DFT results

Q: What does PET-MAD-S 1.6 (machine-learned potential) give for K2Cd2SnTe4 [C2/m]?
A: The bulk modulus is 20 GPa.

Q: What does PET-OMAD-S (machine-learned potential) give for BaAg₂Sn₂ [No. 139] (remark: without LO-TO splitting)?
A: The top optical phonon is 157 cm-1.

Task: estimate the r²SCAN result for ZrRu₂In [No. 225] (remark: doubtful: two programs disagree under PBEsol).
Answer: electron-phonon coupling constant λ 0.442

Q: What does r²SCAN give for BaAu₂GeSe₄ [No. 23]?
A: The mean electron mass is 0.47 m_e.

Q: What does r²SCAN give for VSb₂ (vanadium diantimonide) [No. 140] (-3% biaxial strain parallel to (110))?
A: The strain normal to the (110) plane is 1.666 %.

Q: What does GGA-PBEsol give for Ca₂CuIn [No. 123]?
A: The density of states within about 0.2 eV of the Fermi level is 0.696 states/eV per atom, the Drude plasma energy (mean over directions) is 5.403 eV, the Drude plasma energy (in the basal plane) is 5.766 eV, the Drude plasma energy (along c) is 4.591 eV, the resistivity times mean free path, ρλ (mean over directions) is 11.89 10⁻¹⁶ Ω m² and the resistivity times mean free path, ρλ (in the basal plane) is 11.48 10⁻¹⁶ Ω m².

Task: estimate the BEEF-vdW result for Pt₇Zn [No. 225].
Answer: lowest optical phonon at the zone centre (negative if imaginary) 67.15 cm⁻¹

Task: estimate the HSE result for Ba₂BeN₂ [No. 139] (uniaxial strain ε = -1.5% along [100]).
Answer: computed band gap 1.58 eV

Task: estimate the r²SCAN result for Hf₃VN₄ [No. 187] (at the lattice parameters of Hf₃NbN₄).
Answer: density of states within about 0.2 eV of the Fermi level 0.512 states/eV per atom

Task: estimate the HSE result for ScMnCo₄ [No. 216].
Answer: computed band gap 0.00 eV

Q: What does PBEsol+D3(BJ) give for ordered Cd₀.₅Hg₀.₅Te [No. 31] (at p = 1 GPa)?
A: The volume is 32.5 Å³/atom.

Task: estimate the AM05 result for NaMgRhH₆ [No. 216].
Answer: elastic constant C44 33.35 GPa, Poisson's ratio (Hill average) 0.229, longitudinal speed of sound in a polycrystal 5.408 km/s, transverse speed of sound in a polycrystal 3.205 km/s and elastic Debye temperature 514.4 K

Task: estimate the r²SCAN result for ordered CdS₀.₂₅Se₀.₅Te₀.₂₅ [No. 160] (-1% biaxial strain parallel to (101̄0)) (remark: without LO-TO splitting).
Answer: top optical phonon 275 cm-1

Q: What does GGA-PBEsol give for NiPd₃Ag [No. 15] (remark: doubtful: it relaxed to a cell whose proportions differ from the given one's by over 8%)?
A: The bulk modulus is 182 GPa.

Task: estimate the PET-OMat-S (machine-learned potential) result for ZrPtPdZn [I-4m2].
Answer: elastic constant C44 62.28 GPa and Poisson's ratio (Hill average) 0.401

Q: What does HSE12s give for Cd3MnSe4 [R3m] (remark: not the ground state; without LO-TO splitting)?
A: The top optical phonon is 228 cm-1.

Q: What does OFR2 give for In2Ag2SnSb [P4mm]?
A: The density of states within about 0.2 eV of the Fermi level is 0.355 states/eV per atom.

Q: What does MACE-MPA-0+D3(BJ) (machine-learned potential) give for K2SICl3Br2 [Fmm2] (remark: without LO-TO splitting)?
A: The top optical phonon is 303 cm-1.

Task: estimate the PET-OMAD-S (machine-learned potential) result for Li4ZnN2 [R-3m].
Answer: volume 10.1 Å³/atom

Task: estimate the GGA-PBEsol result for MoTa₃ [No. 71] (at p = 8 GPa).
Answer: computed band gap 0.00 eV

Task: estimate the PET-OMat-S (machine-learned potential) result for ordered Cd₀.₅Hg₀.₅MnTe₂ [No. 156] (remark: not the ground state).
Answer: shear modulus (Hill average) 11.78 GPa, Young's modulus (Hill average) 31.76 GPa, elastic constant C11 52.17 GPa, elastic constant C12 30.17 GPa, elastic constant C13 23.51 GPa and elastic constant C33 55.37 GPa

Task: estimate the GW (G0W0@HSE06) result for CuBS2 [P21].
Answer: computed smallest direct gap 1.906 eV
Experimentally, CuBS2 (I-42d) has a band gap of 3.61 eV (powder, UV-Vis diffuse reflectance).

Q: What does PET-MAD-S 1.6 (machine-learned potential) give for Ga₇N₅As₂ [No. 160]?
A: The volume is 14.6 Å³/atom.

Q: What does GGA-PBEsol give for InGa2AlAs4 [P3m1] (remark: without LO-TO splitting)?
A: The top optical phonon is 361 cm-1.